Computed values

When Ni4CoMn3 [P4/mmm, #123] (-3% equibiaxial strain in (001)) is calculated with PBEsol, the atomic volume is 10 Å^3/atom.
When SnCo2Ni5 [I4/mmm, #139] is calculated with MACE-MPA-0 (machine-learned potential), the atomic volume is 12 Å^3/atom.
When BiPbTe3 [P2_1/m, #11] is calculated with rev-vdW-DF2, the atomic volume is 35 Å^3/atom.
When SnMnTl4F12 [R-3m, #166] (under an applied pressure of 4 GPa) is calculated with SevenNet-0 (machine-learned potential), the atomic volume is 16 Å^3/atom.
When Sc2MgSiO6 [R-3, #148] is calculated with LDA, the atomic volume is 10 Å^3/atom.
We ran optPBE-vdW on Pd3CoFe2 [P2/m, #10] and found that its atomic volume is 14 Å^3/atom.
We ran r²SCAN on SrB2S4 [R-3] and found that its atomic volume is 23 Å^3/atom. Experiment gives SrB2S4 (R-3) a volume of 21.93 Å³/atom (diffraction).
We ran HSE06 on Al8Ti [I4/mmm, #139] and found that its atomic volume is 16 Å^3/atom.